First-principles data

tetragonal K2NaInBr4 (P4/mmm, No. 123) by r2SCAN meta-GGA → magnetic moment 0.00 μB/atom
cubic double perovskite Ba2FeReO6 by r2SCAN meta-GGA → density 7.79 g/cm³, cohesive energy 5.75 eV/atom, states at Fermi level 0.29 per eV per atom
CoGa3 (P42/mnm) by r2SCAN meta-GGA → volume 15.3 Å³/atom [experiment: volume 15.64 Å³/atom (diffraction)]
tetragonal CrGeO4 (I4_1/a, No. 88) by HSE06 hybrid DFT → magnetic moment 0.33 μB/atom
rhombohedral HgSn3 (R-3m, No. 166) by r²SCAN+rVV10 → magnetic moment 0.00 μB/atom
orthorhombic Na2ZnS2 (Ibam, No. 72) by DFT (PBEsol) → formation energy -0.99 eV/atom
MnMoTeO6 (P21212) by r²SCAN+U+rVV10 → formation energy -1.74 eV/atom
tetragonal LiMnAs (P4/nmm, No. 129) by r²SCAN+rVV10 → volume 17.1 Å³/atom [experiment: volume 18.72 Å³/atom (diffraction)]
WOI3 (P42/mnm) by r²SCAN+rVV10 → magnetic moment 0.00 μB/atom
Li2WO4 (Cmcm) by DFT (PBE) → calculated band gap 4.77 eV [experiment: Li2WO4 (R-3): optical gap 4.1 eV (direct-transition Tauc fit, Kubelka-Munk Tauc plot)]
Ca2La2O2S3 (R-3m) by r²SCAN+rVV10 → volume 21.1 Å³/atom
monoclinic Cu2HgS2 (P2_1/c, No. 14) by r2SCAN meta-GGA → shear modulus 17 GPa, Young's modulus 48 GPa
monoclinic CsMoBr3 (C2/c, No. 15) by r²SCAN+U → density 4.31 g/cm³, energy above competing phases 101 meV/atom
tetragonal Li2SrAs2 (P4/mmm, No. 123) by HSE06 hybrid DFT → calculated band gap 0.00 eV
NaSbS2 (Cc) by rev-vdW-DF2 → volume 24.3 Å³/atom [experiment: NaSbS2 (P-1): volume 23.95 Å³/atom (diffraction)]
MgReO3 (R3c) by HSE06 hybrid DFT → calculated least direct gap 2.90 eV
monoclinic NaAuO2 (sodium aurate) (C2/m, No. 12) by r²SCAN+rVV10 → volume 13.0 Å³/atom
NiAs-type IrTe by DFT (PBE) → volume 20.7 Å³/atom [experiment: volume 18.09 Å³/atom (diffraction)]
BaGe2P2 (I41/amd) by r2SCAN meta-GGA → shear modulus 38 GPa, Young's modulus 92 GPa
trirutile LiFe2F6 (P4_2nm, No. 102) by r²SCAN+U → specific energy as a cathode for Li 444 Wh/kg
tetragonal BaAc2P2 (P4/nmm, No. 129) by r2SCAN meta-GGA → density 5.61 g/cm³, cohesive energy 4.57 eV/atom, states at Fermi level 0.303 per eV per atom
tetragonal MnNbO4 (I4_1md, No. 109) by r²SCAN+rVV10 → largest atomic moment 3.28 μB, magnetisation 0.70 T, lead of parallel spins over the best other order 17 meV per magnetic atom
LaMg (Fd-3m) by r2SCAN meta-GGA → formation energy 0.06 eV/atom [experiment: LaMg (ζ): formation enthalpy -18 kJ/mol, or -0.0933 eV/atom]
AlWO4 (C2/m) by HSE06 hybrid DFT → volume 9.8 Å³/atom [experiment: volume 9.78 Å³/atom (diffraction)]